Calculated properties

With HSE06, we obtain for half-Heusler ZrNiSn [F-43m] a computed least direct gap of 1.23 eV. Measurements on it find a smallest direct gap of 1.0 eV (half-Heusler, single crystal, optical reflectivity with Kramers-Kronig analysis). Calculations on CePt [Cmcm] with r2SCAN+D4 yield a spin moment of Ce of 0.93 μB. With HSE06+D3, we obtain for rhombohedral Bi<sub>2</sub>Te<sub>3</sub> a highest phonon at Γ with LO-TO splitting of 154 cm⁻¹. Calculations on stibnite (Sb<sub>2</sub>S<sub>3</sub>) with r2SCANh yield an energy of formation of -0.29 eV per atom. Measurements on it find a formation enthalpy of -158 kJ/mol (orthorhombic). Calculations on trigonal PtSe<sub>2</sub> [P-3m1, #164] with vdW-DF3-opt2 (remark: the same as without the splitting, since it is a metal in vdW-DF3-opt2) yield a highest phonon at Γ with LO-TO splitting of 213 cm⁻¹. With rev-vdW-DF2, we obtain for marokite (CaMn<sub>2</sub>O<sub>4</sub>) a longitudinal speed of sound of 6.63 km/s, a transverse speed of sound of 3.87 km/s and a Debye temperature of 573 K. Calculations on zinc-blende GaP with optB86b-vdW yield an isotropic shear modulus of 51.3 GPa, an isotropic Young's modulus of 127 GPa, an isotropic Poisson's ratio of 0.235, an elastic constant C11 of 128 GPa, an elastic constant C12 of 55.6 GPa and an elastic constant C13 of 55.6 GPa. In experiments on it, the shear modulus is 55.3 GPa (isotropic average of measured elastic constants), the Young's modulus is 140 GPa, the Poisson's ratio is 0.305 (298 K), the C11 is 143.6 GPa (single crystal, Brillouin scattering) and the C12 is 62.03 GPa (zinc blende, 300 K). Calculations on orthorhombic Pb<sub>4</sub>V<sub>2</sub>O<sub>4</sub>(Se<sub>2</sub>O<sub>5</sub>)(SeO<sub>3</sub>)<sub>4</sub> [Fdd2, #43] (geometry optimized with r2SCAN) with r2SCAN0 yield a computed least direct gap of 4.52 eV.